Calculated properties

Crystal & Space group & System & Functional & Result & expt. \\
\hline
Y2Os2Rh3B4 & Fmmm & - & r2SCAN & volume per atom 13.7 Å3/atom & - \\
Be2(BO3)(OH) & Pbca & - & r²SCAN+rVV10 & magnetization M 0.00 Bohr magnetons per atom & - \\
Fe2VSb3O12 & I41md & - & a learned potential, quasi-harmonic to first order, on a structure that the potential relaxed and DFT didn't & αL (directional avg., 300 K, ML potential) 4.0 ppm/°C; average linear CTE (300–1000 K, MLIP) 5.4 ppm/°C; thermodynamic Grüneisen parameter at 300 K computed with a machine-learned interatomic potential 0.93; thermal pressure coefficient at 300 K from a machine-learning potential 2.54 MPa/K; αa(300 K) from a machine-learned interatomic potential 4.1 ppm/°C; linear thermal expansion coefficient along the b axis at 300 K from a machine-learned potential 4.1 ppm/°C & - \\
Zn₃RbAs₃ & Pm3̄n & element: Rb & PBEsol, harmonic & softest optical mode frequency at q = 0 in GGA-PBEsol (negative if unstable) 47 1/cm; highest zone-centre vibrational frequency in PBEsol neglecting LO–TO splitting 268 1/cm; minimum phonon wavenumber over wave vectors that double the unit cell (DFT-PBEsol, negative when imaginary) -28 1/cm; most negative phonon frequency (PBEsol, 0 if no imaginary modes) -28 1/cm; maximum phonon frequency (PBEsol) 268 1/cm & - \\
ZrCe₃O₈ & P4/mmm & - & r2SCAN & mass per unit volume 6.93 g/cm³; energy relative to the most stable decomposition products 48 meV/atom; atomisation energy per atom 7.04 eV atom⁻¹ & - \\
CrSi₂ (chromium disilicide) & C2/c & - & PBE & volume per atom 11.9 Å3/atom & CrSi2 (P6422): volume = 12.02 Å³/atom (diffraction) \\
MnLiP & P4/nmm & - & r2SCAN & maximum on-site magnetic moment 3.55 μ_B; spontaneous magnetization 0.00 T; min(E_non-FM) − EFM -433 meV per magnetic atom & - \\
ThSbAs & P4/nmm & - & r²SCAN+rVV10 & volume per atom 26.4 Å3/atom & - \\